DFT results

FePbGe (No. 57) / PBEsol / volume: 17.5 Å³/atom
BNT (No. 12) / HSE06 / shortest distance from Bi to another atom: 2.306 Å
Zn3Ga2Se6 (R3) / PET-MAD-S 1.6 (machine-learned potential) / lowest optical phonon at the zone centre (negative if imaginary): 55.39 cm⁻¹
SrCaAu₂In₈ (No. 25) / r2SCAN / density of states within about 0.4 eV of the Fermi level: 0.398 states/eV per atom
Sr4Cd5La (P4/mmm) / PBEsol / elastic constant C33: 47.90 GPa / elastic constant C44: 25.25 GPa / Poisson's ratio (Hill average): 0.257 / longitudinal speed of sound in a polycrystal: 3.147 km/s / transverse speed of sound in a polycrystal: 1.801 km/s / elastic Debye temperature: 189.9 K
Sn6SiGe3 (Imm2), at 1 GPa / PBEsol / density of states within about 0.2 eV of the Fermi level: 0.107 states/eV per atom
A15 V₃Pb / PET-OMat-S (machine-learned potential) / formation energy: 0.22 eV/atom
Ir₃Au₅ (No. 123), with the lattice vectors of Ir₃Rh₅ / r2SCAN / mean distance to the nearest neighbour: 2.688 Å / mean distance from the Au site to its 12 nearest neighbours: 2.709 Å
Ba₂CaNAs (No. 123) / TASK / electron effective mass: 0.26 m_e
Zr₂Pt₇ (No. 12) / r2SCAN (remark: doubtful: it includes the strain energy of another functional's geometry) / formation energy: -0.80 eV/atom
Sn₅S₇ (No. 164), ε_biax = +1.6% in the (0001) plane, all other strains zero / r2SCAN+rVV10 / density of states within about 0.4 eV of the Fermi level: 0.350 states/eV per atom / mean in-plane stress, positive in tension: 1.622 GPa
scheelite-type lead tungsten oxide (No. 88) / PET-OMat-S (machine-learned potential) / bulk modulus: 66 GPa [expt.: bulk modulus = 66 GPa (powder, equation of state fitted to measured pressure-volume data)]
tin monocarbide (No. 156) / PBEsol / electron effective mass: 0.08 m_e
Hf2CN4 (P-3m1) / LDA / volume: 11.8 Å³/atom
C₇H₃F₂Sb (No. 11) / rVV10 / volume: 12.9 Å³/atom
Zr3Hf5Si8 (Pm) / PET-MAD-S 1.6 (machine-learned potential) / shear modulus (Hill average): 90.06 GPa / Young's modulus (Hill average): 221.2 GPa / Poisson's ratio (Hill average): 0.228 / longitudinal speed of sound in a polycrystal: 5.522 km/s / transverse speed of sound in a polycrystal: 3.277 km/s / elastic Debye temperature: 418.5 K
TaW₃Se₈ (No. 44) / r2SCAN+rVV10 (remark: doubtful: it includes the strain energy of another functional's geometry) / formation energy: -0.68 eV/atom
CeNi (No. 63), uniaxial [010] strain of +1%, laterally clamped / MGGAC / density of states within about 0.2 eV of the Fermi level: 2.043 states/eV per atom / mean Fermi velocity: 1.650 10⁵ m/s
Y₆CP₂S₃ (No. 12), +1.5% [100]/[010] shear strain / r2SCAN / mean distance to the nearest neighbour: 2.671 Å / shortest distance from S to its first shell of neighbours: 2.763 Å / longest distance from S to its first shell of neighbours: 2.981 Å
chalcopyrite ZnSnP2 (I-42d), +1% biaxial strain in the (110) plane / SG4 / energy relative to the unstrained cell: 1.966 meV/atom / mean in-plane stress, positive in tension: 1.482 GPa
LuPd₄ (No. 87) / HSE06 / lowest optical phonon at the zone centre (negative if imaginary): 103.2 cm⁻¹
manganese monotelluride (No. 129) / HSE06 (remark: not the ground state) / magnetic moment: 2.10 μB/atom
VHg (R-3m) / PBEsol (remark: not the ground state) / volume: 16.9 Å³/atom
CdSiO3 (P21/c), +2% uniaxial strain along [010], other dimensions held / PBEsol (remark: without LO-TO splitting) / highest zone-center phonon: 1072 cm-1